DFT results

With vdW-DF-cx, we obtain for a neutral vacancy on the zinc sublattice (V_Zn) (site 5 of 6) in SSe₃Te₂Zn₆ (space group P3m1) (36-atom cell) (remark: doubtful: the moment doesn't fit the electron count, so bands are partly filled on this k-mesh) a net spin moment of the cell of 0.737 μB and a largest spin moment on one atom of 0.202 μB.

With r²SCAN+rVV10, we obtain for a sheet of AlCl₃ (aluminum chloride) (space group C2/m) (2 layers) an electron affinity of 2.17 eV.

Calculations on Cs₂F₃H₃Pt (space group Fmm2) with r²SCAN yield a volume of 19.5 Å³/atom.

With GGA-PBE, we obtain for the (001) surface of rock-salt InN (space group Fm-3m) (9.4 Å film) (remark: doubtful) a work function of 4.28 eV.

With MS2, we obtain for OsFeNi2B4 (space group Pm) (remark: doubtful: it includes the strain energy of another functional's geometry) an energy of mixing from OsFe3B4 and OsNi3B4 in the Pm structure of 16.64 meV/atom.

With GGA-PBEsol, we obtain for a neutral protactinium interstitial (Paᵢ) in PaBr₄ (protactinium tetrabromide) (space group I4₁/amd) (30-atom cell, Br-rich) a defect formation energy of 8.98 eV.

Calculations on B substituting for C (next to 2 Mo, 1 Nb and 3 Zr) in Zr2NbMoC4 (space group P-1) (1 in 16) with GGA-PBE yield a substitution energy of 0.19 eV.

With GGA-PBE, we obtain for the ordered PdGe₀.₅Si₀.₅(100) surface (space group P2₁) (9.8 Å film) a density of states within about 0.2 eV of the Fermi level of 0.345 states/eV per atom.

With LDA, we obtain for GaS (space group R-3m) a volume of 20.8 Å³/atom. In the lab, GaS (P63/mmc) shows a volume of 21.57 Å³/atom (diffraction).

With GGA-PBEsol, we obtain for AgBiBr₂Cs₂I₄ (space group I4/mmm) a hole mass (harmonic mean over directions) of 0.306 m_e, a highest zone-centre vibration of the computed cell of 152.0 cm⁻¹, a shear modulus (Hill average) of 8.89 GPa, a Young's modulus (Hill average) of 23.70 GPa, a Poisson's ratio (Hill average) of 0.333 and a longitudinal speed of sound in a polycrystal of 2.615 km/s.

Calculations on a sheet of BiSbSTe2 (space group R3m) (1 layer) with LDA (remark: doubtful) yield an electron affinity of 4.61 eV.

With LDA, we obtain for CaMgSe₂ (space group P4/mmm) a volume of 22.3 Å³/atom.

Calculations on a neutral vacancy on the barium sublattice (V_Ba) in AgBaBi (space group P6₃/mmc) (24-atom cell, from the pure elements) with PET-OMat-S (machine-learned potential) yield a defect formation energy of 3.09 eV.

With GGA-PBEsol, we obtain for the C₃HfNbTa(110) surface (space group I4mm) (9.0 Å film) (remark: doubtful) a work function of 3.52 eV.

Calculations on the CGeSi₂(112̄0) surface (space group R3m) (8.4 Å film) with LDA yield a density of states within about 0.2 eV of the Fermi level of 0.287 states/eV per atom.

With PBE+U, we obtain for O₈SiSn₂Ti (space group P3m1) a volume of 25.7 Å³/atom.

With r²SCAN, we obtain for tellurium substituting for antimony (Te_Sb) (site 1 of 4) in ordered GaAs₀.₂Sb₀.₈ (space group R3m) (25% Te) a density of states within about 0.4 eV of the Fermi level of 0.263 states/eV per atom.

With HSE03, we obtain for a sheet of InS (indium monosulfide) (space group C2/m) (5 layers) a calculated smallest direct gap of 1.923 eV. When bulk InS (Pnnm) is measured, the smallest direct gap is 2.44 eV (single crystal, 300 K, optical measurements).

With r²SCAN, we obtain for CHf₄N₄Zr (space group Imm2) a volume of 11.8 Å³/atom.

Calculations on a neutral vacancy on the titanium sublattice (V_Ti) in GeSiTi (space group C2/c) (36-atom cell, from the pure elements) with GGA-PBE yield a defect formation energy of 3.34 eV.

With HSE06@PBE, we obtain for the antifluorite sodium oxide(111) surface (16.0 Å film) an electron affinity of 1.29 eV.

With GGA-PBEsol, we obtain for the delafossite CoO₂Pd(112̄0) surface (space group R3̄m) (7.0 Å film) a surface energy of 1.75 J/m2.

With GGA-PBEsol, we obtain for a neutral Mo-on-Be antisite (site 1 of 2) in C14 Be2Mo (space group P63/mmc) (36-atom cell, Be-rich) a defect formation energy of 3.34 eV.

Calculations on aluminum substituting for silicon (Al_Si) (site 2 of 3) in 6H-silicon carbide (space group P6₃mc) (1 in 24) with GGA-PBE yield a substitution energy of 1.64 eV.